{"formula": "tin zinc sulfide (SnZnS2)", "sg": "R3m, #160", "case": "+0.75% biaxial strain in the (0001) plane", "xc": "PBEsol on HSE06 bands + SOC", "electron mobility at 300 K (mean over directions) [cm²/(V s)]": 28.00, "electron mobility at 300 K (in the strained plane, on average) [cm²/(V s)]": 35.38, "electron mobility at 300 K (normal to the strained plane) [cm²/(V s)]": 13.23, "hole mobility at 300 K (mean over directions) [cm²/(V s)]": 35.02, "hole mobility at 300 K (in the strained plane, on average) [cm²/(V s)]": 15.82, "hole mobility at 300 K (normal to the strained plane) [cm²/(V s)]": 73.42}
{"formula": "AlBN2", "sg": "Pc, #7", "xc": "PBEsol on HSE06 bands + SOC", "electron mobility at 300 K (mean over directions) [cm²/(V s)]": 233.9, "electron mobility at 300 K (along the stress) [cm²/(V s)]": 306.1, "electron mobility at 300 K (across the stress, on average) [cm²/(V s)]": 197.9}
{"formula": "gallium phosphide (GaP)", "sg": "P4_2/mnm, #136", "xc": "PBEsol on HSE06 bands + SOC", "electron mobility at 300 K (mean over directions) [cm²/(V s)]": 831.0, "electron mobility at 300 K (in the basal plane) [cm²/(V s)]": 917.9, "electron mobility at 300 K (along c) [cm²/(V s)]": 657.4, "hole mobility at 300 K (mean over directions) [cm²/(V s)]": 179.3, "hole mobility at 300 K (in the basal plane) [cm²/(V s)]": 205.0, "experiment": "GaP (F-43m): electron mobility 250 cm²/(V s) (300 K, handbook's upper value for pure samples), electron mobility 190 cm²/(V s) (300 K, Hall mobility, highest experimental value), electron mobility 0.019 m²/(V s), or 190 cm²/(V s) (293 K); GaP (phase not stated): hole mobility 150 cm²/(V s) (298 K, intrinsic, nominal value); GaP (zincblende, F-43m): hole mobility 150 cm²/(V s) (300 K)"}
{"formula": "ordered Sc0.75In0.25N", "sg": "Cmmm, #65", "xc": "PBEsol on HSE06 bands + SOC", "electron mobility at 300 K (mean over directions) [cm²/(V s)]": 370.7, "hole mobility at 300 K (mean over directions) [cm²/(V s)]": 90.51}
{"formula": "In2GaAlN4", "sg": "P-42m", "case": "-3% biaxial strain in the (001) plane", "xc": "PBEsol on HSE06 bands + SOC", "electron mobility at 300 K (mean over directions) [cm²/(V s)]": 1262, "electron mobility at 300 K (in the strained plane, on average) [cm²/(V s)]": 1261, "electron mobility at 300 K (normal to the strained plane) [cm²/(V s)]": 1264, "hole mobility at 300 K (mean over directions) [cm²/(V s)]": 57.98, "hole mobility at 300 K (in the strained plane, on average) [cm²/(V s)]": 60.76, "hole mobility at 300 K (normal to the strained plane) [cm²/(V s)]": 52.41}
{"formula": "ordered Si0.5Ge0.5", "sg": "Fmmm, #69", "case": "-1.5% biaxial strain in the (001) plane", "xc": "PBEsol on HSE06 bands + SOC", "electron mobility at 300 K (mean over directions) [cm²/(V s)]": 6042, "electron mobility at 300 K (in the strained plane, on average) [cm²/(V s)]": 5194, "electron mobility at 300 K (normal to the strained plane) [cm²/(V s)]": 7738, "hole mobility at 300 K (mean over directions) [cm²/(V s)]": 1593, "hole mobility at 300 K (in the strained plane, on average) [cm²/(V s)]": 1866, "hole mobility at 300 K (normal to the strained plane) [cm²/(V s)]": 1048}
{"formula": "ordered Sn0.25Si0.75", "sg": "R3m, #160", "case": "+1.6% biaxial strain in the (0001) plane", "xc": "PBEsol on HSE06 bands + SOC", "remark": "doubtful", "electron mobility at 300 K (mean over directions) [cm²/(V s)]": 493.9, "electron mobility at 300 K (in the strained plane, on average) [cm²/(V s)]": 669.7}
{"formula": "hafnium sulfide (HfS3)", "sg": "P2_1/m, #11", "case": "-3% uniaxial strain along [010]", "xc": "PBEsol on HSE06 bands + SOC", "electron mobility at 300 K (mean over directions) [cm²/(V s)]": 87.46, "electron mobility at 300 K (along the stress) [cm²/(V s)]": 148.4, "electron mobility at 300 K (across the stress, on average) [cm²/(V s)]": 56.98, "hole mobility at 300 K (mean over directions) [cm²/(V s)]": 45.16, "hole mobility at 300 K (along the stress) [cm²/(V s)]": 97.75, "hole mobility at 300 K (across the stress, on average) [cm²/(V s)]": 18.86}